First-principles data

| crystal | space group | system | experiment | method | remark | result |
|---|---|---|---|---|---|---|
| As1 Nb2 P1 | Pc, no. 7 | - | - | DFT (PBE) | - | shortest distance from As to its first shell of neighbours 2.584 Å; longest distance from As to its first shell of neighbours 2.611 Å |
| Ir4SiGe3 | R3 | - | - | DFT (r2SCAN) | - | shear modulus (Hill average) 65.51 GPa; Young's modulus (Hill average) 179.5 GPa; elastic constant C11 307.0 GPa; elastic constant C12 185.9 GPa; elastic constant C13 190.9 GPa; elastic constant C33 328.0 GPa |
| Al1 Cl3 | C2/m, no. 12 | (001) biaxial strain, ε = -0.75% | unstrained Al1 Cl3 (C2/m): volume = 22.09 Å³/atom (diffraction) | MACE-MPA-0+D3(BJ) (machine-learned potential) | - | volume 22.7 Å³/atom |
| Ga1 N3 Sc2 | P-6m2, no. 187 | - | - | BLYP | doubtful: it includes the strain energy of another functional's geometry | energy of formation -1.46 eV/atom |